Calculated properties

In experiments on PbCa3O (Pm-3m) at ambient pressure, the volume is 22.77 Å³/atom (diffraction). We ran PBEsol on antiperovskite PbCa3O (Pm-3m, cubic) (under 1 GPa) and found that its volume per atom is 21.8 Å^3/atom.
Experimentally, unstrained AuCsCl3 (I4/mmm) has a volume of 30.49 Å³/atom (diffraction). We ran PBEsol on tetragonal AuCsCl3 perovskite (I4/mmm, tetragonal) (uniaxial [001] strain of +1.6%) and found that its volume per atom is 29.4 Å^3/atom.
Experiment gives unstrained WO2 (P21/c) a volume of 11.09 Å³/atom (diffraction). We ran PET-OMAD-S (machine-learned potential) on rutile WO2 (P42/mnm) (+2.4% biaxial strain in the (001) plane) and found that its volume per atom is 11.4 Å^3/atom.
When the niobium titanium oxide NbTi3O8 (P63mc, hexagonal) is calculated with GFN1-xTB (tight binding), the volume per atom is 10.2 Å^3/atom.
When AlGa6P4As3 (R3m, rhombohedral) is calculated with WC, the volume per atom is 21.6 Å^3/atom.
Experimentally, In6Se7 (P21) has a volume of 25.55 Å³/atom (diffraction). We ran PBEsol on the indium selenide In6Se7 (P21/m, monoclinic) and found that its volume per atom is 25.3 Å^3/atom.
When Ni2Hf2GeSi3 (Pm, monoclinic) is calculated with PBEsol, the volume per atom is 14.9 Å^3/atom.
When SnSi3C4 (P-43m, cubic) (-1% biaxial strain parallel to (111)) is calculated with GFN1-xTB (tight binding), the volume per atom is 11.5 Å^3/atom.
When PbSiAs2 (R3m, rhombohedral) is calculated with rev-vdW-DF2, the volume per atom is 29.1 Å^3/atom.
In experiments on unstrained ZnRh2O4 (Fd-3m), the volume is 11.12 Å³/atom (diffraction). When spinel zinc rhodium oxide (+1% biaxial strain parallel to (001)) is calculated with PBE, the volume per atom is 11.5 Å^3/atom.
When Ag2ClI (P3m1, trigonal) is calculated with PET-MAD-S 1.6 (machine-learned potential), the volume per atom is 31.1 Å^3/atom.
When W2S3Se (Cm, monoclinic) is calculated with vdW-DF-cx, the volume per atom is 18.3 Å^3/atom.
We ran rigid-ion Morse (force field) on the barium calcium tin oxide BaCaSn2O6 (Fm-3m, cubic) and found that its volume per atom is 13.5 Å^3/atom.
Experimentally, unstrained Ge2N2O (Cmc21) has a volume of 13.68 Å³/atom (diffraction). We ran PBEsol on Ge2N2O (Cmc21, orthorhombic) (uniaxial [001] strain of -0.5%) and found that its volume per atom is 13.9 Å^3/atom.
When the Ti-Nb compound TiNb (Cmmm, orthorhombic) (+3% biaxial strain parallel to (010)) is calculated with PBE, the volume per atom is 17.9 Å^3/atom.
When IrNi3Si4 (Pm) is calculated with GFN1-xTB (tight binding) (remark: doubtful: it relaxed to a cell whose proportions differ from the given one's by over 8%), the volume per atom is 14.2 Å^3/atom.